Calculated properties

When rhombohedral ordered Ge0.9Sn0.1 (No. 160) is calculated with PET-MAD-S 1.6 (machine-learned potential), the bulk modulus B is 57 GPa.

We ran PET-OMAD-S (machine-learned potential) on trigonal ordered In0.5Al0.5P (No. 156) and found that its bulk modulus B is 73 GPa.

When cubic WSe3 (tungsten triselenide) (No. 221) is calculated with PET-OMAD-S (machine-learned potential), the bulk modulus B is 85 GPa.

We ran DFT (LDA) on rhombohedral MgSc4CdAl2 (No. 166) and found that its bulk modulus B is 79 GPa.

When tetragonal Co6Zn2BN (No. 123) is calculated with MACE-MPA-0 (machine-learned potential), the bulk modulus B is 202 GPa.

When monoclinic MgSnSi2O7 (No. 5) is calculated with SevenNet-l3i5 (machine-learned potential), the bulk modulus B is 150 GPa.

We ran WC on rock-salt indium(III) nitride (No. 225) and found that its bulk modulus B is 170 GPa. Experiment gives it a bulk modulus of 170 GPa (rocksalt).

We ran MACE-MPA-0 (machine-learned potential) on tetragonal ordered EuS0.5Te0.5 (No. 123) and found that its bulk modulus B is 42 GPa.

We ran DFT-PBEsol on monoclinic Y2ScInN4 (No. 12) and found that its bulk modulus B is 179 GPa.

When L12 Fe3Au is calculated with AM05, the bulk modulus B is 185 GPa.

We ran SevenNet-l3i5 (machine-learned potential) on Sc2InN3 (P-3m1) and found that its bulk modulus B is 180 GPa.

When tetragonal Ba2ZrNbO6 (No. 123) is calculated with SevenNet-l3i5 (machine-learned potential), the bulk modulus B is 150 GPa.

When orthorhombic NbTiS4 (No. 31) is calculated with MACE-MPA-0 (machine-learned potential) (remark: doubtful: it relaxed to a cell whose proportions differ from the given one's by over 8%), the bulk modulus B is 72 GPa.

We ran GFN1-xTB (tight binding) on tetragonal Ge3C (No. 115) and found that its bulk modulus B is 98 GPa.

When zinc-blende boron phosphide is calculated with DFT-PBEsol, the bulk modulus B is 170 GPa. As measured, it has a bulk modulus of 173 GPa (zinc blende, elastic measurements).

When cubic ordered Zn0.75Cd0.25Te (No. 215) is calculated with AM05, the bulk modulus B is 45 GPa.

We ran GFN1-xTB (tight binding) on ZrWS4 (P-6m2) (remark: doubtful: it relaxed to a cell whose proportions differ from the given one's by over 8%) and found that its bulk modulus B is 58 GPa.

When Mg2Zn3O5 (Cm) is calculated with SevenNet-l3i5 (machine-learned potential), the bulk modulus B is 124 GPa.

We ran DFT-PBE on fcc iridium (No. 225) and found that its bulk modulus B is 351 GPa. In experiments on Ir (Fm-3m), the bulk modulus is 357 GPa.

When orthorhombic CdHgZnSe3 (No. 21) is calculated with Stillinger-Weber (force field), the bulk modulus B is 57 GPa.

When PtAl4 (I4/m) is calculated with EAM (force field), the bulk modulus B is 141 GPa.

When B1 yttrium monosulfide is calculated with DFT-PBEsol, the bulk modulus B is 104 GPa. When it is measured, the bulk modulus is 93 GPa (powder, high-pressure energy-dispersive XRD).

When β-Ag2Te (P21/c) is calculated with DFT-r2SCAN, the bulk modulus B is 58 GPa. Experimentally, Ag2Te (P21/c) has a bulk modulus of 66.48 GPa (monoclinic beta-Ag2Te, powder, 300 K, high-pressure XRD).

We ran SevenNet-l3i5 (machine-learned potential) on rhombohedral ScBi2TiO6 (No. 146) and found that its bulk modulus B is 54 GPa.

When cubic ScMg3 (No. 221) is calculated with DFT-PBEsol, the bulk modulus B is 45 GPa.

When cubic La2RuTiO6 (No. 225) is calculated with SevenNet-l3i5 (machine-learned potential), the bulk modulus B is 191 GPa.

We ran MACE-MPA-0 (machine-learned potential) on trigonal Cu2InGaO4 (No. 164) and found that its bulk modulus B is 129 GPa.

When monoclinic Nb3Ag (No. 10) is calculated with PET-OMAD-S (machine-learned potential), the bulk modulus B is 149 GPa.

When Zr3Mo2N5 (R-3m) is calculated with PET-OMat-S (machine-learned potential), the bulk modulus B is 256 GPa.

When cubic Sc3PbC (No. 221) is calculated with DFT-r2SCAN, the bulk modulus B is 103 GPa.

We ran PET-OMat-S (machine-learned potential) on monoclinic FeCo2PdB4 (No. 6) and found that its bulk modulus B is 265 GPa.

We ran MACE-MPA-0+D3(BJ) (machine-learned potential) on rhombohedral Ga3ScO6 (No. 148) (ordering with R-3 symmetry, 50% of pairs unlike) and found that its bulk modulus B is 195 GPa.